| Compound | Space group | System | Functional | Remark | Result | lab value |
|---|---|---|---|---|---|---|
| orthorhombic VGeSi | No. 22 | on the lattice of TiGeSi | PBEsol | - | mean nearest-neighbour distance 2.570 Å; ⟨d⟩ from the V site to its 10 NNs 2.711 Å | - |
| beta-FeB | Pnma | +2.4% biaxial strain in the (100) plane | MACE-MPA-0 (machine-learned potential) | - | atomic volume 8.0 Å³ per atom | unstrained FeB (Pnma): volume = 8.23 Å³/atom (300 K, diffraction) |
| rhombohedral SnSi13 (tin silicide) | No. 146 | - | PBEsol | - | C13 42.53 GPa; C33 180.7 GPa; C44 51.93 GPa; Poisson's ratio (Voigt–Reuss–Hill average) 0.234; HV (empirical estimate) 8.649 GPa; vL (polycrystal) 7.739 km/s | - |
| TiN | Fm-3m | on the lattice of HfN | PBEsol | - | electronic density of states near the Fermi level (within about 0.2 eV) 0.541 states/eV per atom; average electron speed at the Fermi level 5.833 10⁵ m/s | - |
| hexagonal CoSe (cobalt selenide) | No. 194 | at 3 GPa | r²SCAN | - | electronic density of states near the Fermi level (within about 0.2 eV) 0.763 states/eV per atom; average electron speed at the Fermi level 3.556 10⁵ m/s | - |
| monoclinic MgZn2CdO4 (magnesium zinc cadmium oxide) | No. 6 | - | PBE | - | enthalpy of formation -1.63 eV per atom | - |
| monoclinic LaTaO4 (lanthanum tantalum oxide) | No. 15 | - | PBE | - | ⟨d⟩ from the La site to its 8 NNs 2.522 Å | - |
| trigonal K2AgI3 (potassium silver iodide) | No. 164 | - | PET-MAD-S 1.6 (machine-learned potential) | without LO-TO splitting | top zone-centre optical mode 146 1/cm | - |